Ga1 Hg1 In1 Te4 (space group I$\bar{4}$, tetragonal) was studied in r2SCAN meta-GGA, where its elastic Debye temperature equals 165.1 K.
Within PET-OMat-S+D3(BJ) (machine-learned potential), zircon-type HfSiO$_4$ (-1.5% biaxial strain in the (001) plane) is found to have a mean lattice thermal conductivity at 300 K of 19.52 W/(m K), a lattice thermal conductivity across the c axis at 300 K of 19.21 W/(m K), a lattice thermal conductivity along the c axis at 300 K of 20.12 W/(m K) and a mean lattice thermal conductivity at 300 K with a single isotope of each element of 19.67 W/(m K). Measurements on unstrained HfSiO4 (I41/amd) find a thermal conductivity of 13.3 W/(m K) (polycrystal, 97.6% dense, 303 K, laser flash and hot disk) and a thermal conductivity of 11 W/(m K) (polycrystal, 295 K).
Within DFT (PBEsol), As2 Ga3 In1 Sb2 (space group Pm, monoclinic) is found to have a bulk modulus of 55 GPa.
Co1 Ni1 Sc2 Zn2 Zr2 (space group I4mm, tetragonal) was studied in DFT (PBEsol), where its longitudinal speed of sound in a polycrystal equals 5.043 km/s, its transverse speed of sound in a polycrystal equals 2.516 km/s and its elastic Debye temperature equals 329.3 K.